First-principles data

trigonal NiZnTe2 [P-3m1] | DFT-PBEsol | volume: 20.1 Å³/atom
Mn2P2S3Se3 [Cm] | DFT (LDA) | volume: 20.3 Å³/atom
orthorhombic ordered Si1.5Ge0.5C [Imm2], +0.8% axial strain in the [100] direction | DFT-PBEsol | volume: 13.1 Å³/atom
orthorhombic SiO2 [Fddd], +2.4% axial strain in the [001] direction | SevenNet-l3i5 (machine-learned potential) | volume: 14.1 Å³/atom; vs experiment: unstrained SiO2 (P3221): volume = 12.54 Å³/atom (diffraction)
α-GeTe, at p = 4.5 GPa | DFT-PBEsol | volume: 24.1 Å³/atom; vs experiment: GeTe (Fm-3m) at ambient pressure: volume = 26.81 Å³/atom (diffraction)
orthorhombic Ti3N2O3 [Cmc21], biaxial ε∥ = +0.8%, (001) plane | DFT-PBE | volume: 11.8 Å³/atom
Cu2O [Pn-3m] | PET-OMat-S (machine-learned potential) | volume: 13.1 Å³/atom; vs experiment: volume = 12.97 Å³/atom (diffraction)
orthorhombic GeSi2O6 [C222], biaxial ε∥ = -2.4%, (001) plane | DFT-PBEsol | volume: 14.4 Å³/atom
rhombohedral ordered Ge0.5Sn0.5N [R-3m], at p = 7.5 GPa | AM05 | volume: 12.2 Å³/atom
cubic TaPb2FeO6 [Fm-3m], biaxial ε∥ = +2%, (111) plane | PET-OMat-S (machine-learned potential) | volume: 13.2 Å³/atom
cubic PbTiO3 [Pm-3m] | DFT-PBE | volume: 12.5 Å³/atom; vs experiment: PbTiO3 (P4mm): volume = 12.67 Å³/atom (158 K, diffraction)
monoclinic SnGe2Si3N8 [Pm], at p = 15 GPa | DFT-r2SCAN | volume: 11.0 Å³/atom
In2Ga3PAs4 [R3m] | SevenNet-l3i5+D3(BJ) (machine-learned potential) | volume: 24.6 Å³/atom
trigonal Hg2Cd4STe5 [P3m1], +1% axial strain in the [0001] direction | DFT (LDA) | volume: 32.2 Å³/atom
orthorhombic PbSi3Ge4 [Pmm2] | DFT-r2SCAN | volume: 23.6 Å³/atom
hexagonal Sn2Cu3Ag3 [P-6m2], +2.4% axial strain in the [1-100] direction | DFT-PBEsol | volume: 16.3 Å³/atom
SrTiO3 [P4mm] | DFT-PBEsol | volume: 11.8 Å³/atom; vs experiment: SrTiO3 (Pm-3m): volume = 11.91 Å³/atom (diffraction)
Mg2CdIn2SiO8 [Cm], -0.8% biaxial strain in the (001) plane | DFT-r2SCAN | volume: 11.9 Å³/atom
CoCuAl3 [I4mm], +2% biaxial strain in the (001) plane | CHGNet 0.3.0 (machine-learned potential) | volume: 13.2 Å³/atom
trigonal WTiN [P31m], biaxial ε∥ = -1.2%, (0001) plane | PET-MAD-S 1.6 (machine-learned potential) | volume: 11.9 Å³/atom
Cu2NbN2Br [P-6m2], +4.5% biaxial strain in the (10-10) plane | DFT (LDA) | volume: 13.3 Å³/atom
orthorhombic NbTiSiGe [Pmm2], biaxial ε∥ = +1%, (001) plane | DFT-PBEsol | volume: 15.7 Å³/atom
tetragonal SnCdAs2 [P-4m2] | DFT-r2SCAN | volume: 28.4 Å³/atom
Pb2Ga2Te5 [P-3m1] | rev-vdW-DF2 | volume: 29.9 Å³/atom
rhombohedral ordered Sn0.1Si0.4Ge0.5 [R3m], +1.6% axial strain in the [0001] direction | PET-OMAD-S (machine-learned potential) | volume: 22.8 Å³/atom
orthorhombic AlInCdO4 [Imma] | MACE-MPA-0 (machine-learned potential) | volume: 12.5 Å³/atom
orthorhombic Pt3CoSi8 [Cmmm], -1.5% axial strain in the [001] direction | DFT-PBE | volume: 15.3 Å³/atom
cubic PbGe [F-43m] | DFT-PBEsol | volume: 31.5 Å³/atom
β-FeSe [P4/nmm] | r2SCAN+rVV10 (remark: not the ground state; doubtful) | volume: 18.1 Å³/atom; vs experiment: volume = 19.66 Å³/atom (295 K, diffraction)
cubic Zn3K2Te4 [P-43m], at p = 1 GPa | PET-OMAD-S (machine-learned potential) | volume: 34.1 Å³/atom
rhombohedral MoRuN2 [R-3m], at p = 4 GPa | DFT (LDA) | volume: 9.5 Å³/atom
rhombohedral InCuAg2Au [R3m] | DFT-PBEsol | volume: 16.9 Å³/atom